{"formula": "rhombohedral ordered BeZnSe1.5Te0.5", "sg": "R3m", "xc": "PBEsol", "volume [Å³ per atom]": 20.9}
{"formula": "hexagonal ordered LaZnGe0.5Sn0.5", "sg": "P-6m2", "xc": "PBEsol", "volume [Å³ per atom]": 23.9}
{"formula": "trigonal Al2Mg2Te4Se", "sg": "P-3m1", "case": "+1% uniaxial strain along [1-100]", "xc": "PET-OMAD-S+D3(BJ) (machine-learned potential)", "volume [Å³ per atom]": 26.7}
{"formula": "Ni2CuMg3", "sg": "P-3m1", "xc": "PET-OMat-S (machine-learned potential)", "volume [Å³ per atom]": 14.5}
{"formula": "trigonal Zr6CO2", "sg": "P-31m", "xc": "PBEsol", "volume [Å³ per atom]": 15.8}
{"formula": "tetragonal SnHf3O8", "sg": "I-42m", "case": "+2.4% biaxial strain in the (001) plane", "xc": "r2SCAN+D3(BJ)-ATM", "volume [Å³ per atom]": 11.5}
{"formula": "rhombohedral ordered PbS0.125Se0.375Te0.5", "sg": "R-3m", "xc": "PET-MAD-S 1.6 (machine-learned potential)", "volume [Å³ per atom]": 32.0}
{"formula": "monoclinic aluminum sulfide (Al2S3)", "sg": "C2/m", "case": "-3% biaxial strain in the (001) plane", "xc": "rVV10", "volume [Å³ per atom]": 21.7}
{"formula": "rhombohedral CuPd", "sg": "R-3m", "experiment": "CuPd (Pm-3m): volume = 13.34 Å³/atom (diffraction)", "xc": "LDA", "volume [Å³ per atom]": 12.5}
{"formula": "orthorhombic yttrium scandate (YScO3)", "sg": "Imma", "xc": "SCAN+rVV10", "volume [Å³ per atom]": 12.5}
{"formula": "KNbO3", "sg": "Amm2", "experiment": "volume = 12.94 Å³/atom (diffraction)", "xc": "SevenNet-0 (machine-learned potential)", "volume [Å³ per atom]": 13.7}
{"formula": "rhombohedral ordered CdS0.5Se0.5", "sg": "R3m", "case": "-1.5% biaxial strain in the (0001) plane", "xc": "r²SCAN", "volume [Å³ per atom]": 26.7}